| Crystal | Space group | Case | Theory | Remark | Result | lab value |
|---|---|---|---|---|---|---|
| β-Y2Si2O7 | C2/m, #12 | - | PBEsol | - | volume per atom 13 A^3/atom | volume = 12.91 Å³/atom (100 K, diffraction) |
| Ga1 In2 Sb3 | Imm2, #44 | +2.4% axial strain in the [100] direction | PBEsol | without LO-TO splitting | ω_max(Γ) 204 cm^-1 | - |
| Co2 Ge1 Pt2 Si1 | Pm, #6 | - | PET-OMat-S (machine-learned potential) | - | bulk elastic modulus 184 GPa | - |
| Mg3 O4 Zn1 | P4/mmm, #123 | -3% axial strain in the [001] direction | revPBE+D3(BJ) | - | volume per atom 9 A^3/atom | - |